crystal  symmetry  case  method  remark  result  expt.
ZrTi2Pd3Zn6  Imm2  -  DFT (PBEsol)  without LO-TO splitting  top optical phonon 263 cm-1  -
MoCu4Al3  P4/mmm  on the lattice of MoRu4Al3  vdW-DF-cx  -  net moment 0.0 μB/atom  -
RbNaI2O6  Pm  -  r2SCAN meta-GGA  -  calculated smallest direct gap 3.029 eV  -
InAl3AsSb3  #160  -  r2SCAN+SOC  doubtful: it includes the strain energy of another functional's geometry  energy of formation -0.3 eV/atom  -
GaAlPAs  #160  uniaxially strained by -3% along [0001]  GFN1-xTB (tight binding)  without LO-TO splitting  top optical phonon 410 cm-1  -
In4Ga2Sb5As  #156  -  r2SCAN meta-GGA  -  density 5.550 g/cm³; mean distance to the nearest neighbour 2.695 Å; lattice constant a 4.486 Å; lattice constant c 22.02 Å; mean distance from the Sb site to its 4 nearest neighbours 2.770 Å  -
BaAgC2  #123  -  SevenNet-l3i5 (machine-learned potential)  -  bulk modulus 69 GPa  -
Sr2Ca2Zn2P2BiSb  #8  -  DFT (PBEsol)  -  energy of formation -0.9 eV/atom  -
GaAl2BAs4  P3m1  -  HSE06 hybrid DFT  -  calculated band gap 0.8 eV  -
L10 VPt  -  -2% (001) biaxial strain  WC  -  lowest optical phonon at the zone centre (negative if imaginary) 170.6 cm⁻¹  -
Mo  Cccm  -  HISS  -  calculated band gap 0.0 eV  Mo (phase not stated): band gap 0 eV (a metal, no gap)
Ag4CuSi  #123  -  PET-OMat-S (machine-learned potential)  -  shear modulus (Hill average) 17.98 GPa; Young's modulus (Hill average) 50.26 GPa; elastic constant C11 107.5 GPa; elastic constant C12 66.52 GPa; elastic constant C13 71.79 GPa; elastic constant C33 100.7 GPa  -
Pb4CdS3Se2  #107  +0.75% (110) biaxial strain  MACE-MPA-0 (machine-learned potential)  without LO-TO splitting  top optical phonon 222 cm-1  -
Sc2CF2  #166  -  vdW-DF2  -  elastic constant C33 55.57 GPa; elastic constant C44 11.46 GPa; Poisson's ratio (Hill average) 0.257  -
ordered Hf0.75Ti0.25O2  #12  -1.6% (001) biaxial strain  HSE06+BSE  -  binding energy of the lowest direct exciton 0.507 eV; refractive index at 589 nm with excitons 2.301  -
SnPbGe2Te6  P312  -  optB86b-vdW  -  density of states within about 0.4 eV of the Fermi level 0.413 states/eV per atom  -
Ge4SiC3  #156  -  r2SCAN meta-GGA  -  energy of formation 0.4 eV/atom  -
Be3ZnSe4  #215  +1.5% (110) biaxial strain  PET-MAD-S 1.6 (machine-learned potential)  -  volume 19 Å³/atom  -
Zn8S6SeTe  #160  -  Stillinger-Weber (force field)  -  bulk modulus 100 GPa  -
Hf2TaWC4  #65  -  r2SCAN meta-GGA  -  energy of formation -0.7 eV/atom  -
MgZn4HgO6  #5  -  sX-LDA  -  calculated band gap 1.7 eV  -
TiV3  #63  -  DFT (PBEsol)  -  volume 14 Å³/atom  -
AuCoS2  #166  -  DFT-LDA  doubtful: the gap is so narrow that the bands may be crossed or inverted  calculated smallest direct gap 0.804 eV  -
WC-type ZrTe  -  +1.6% (10-10) biaxial strain  DFT (PBEsol)  -  volume 24 Å³/atom  unstrained ZrTe (P-6m2): volume 23.68 Å³/atom (diffraction)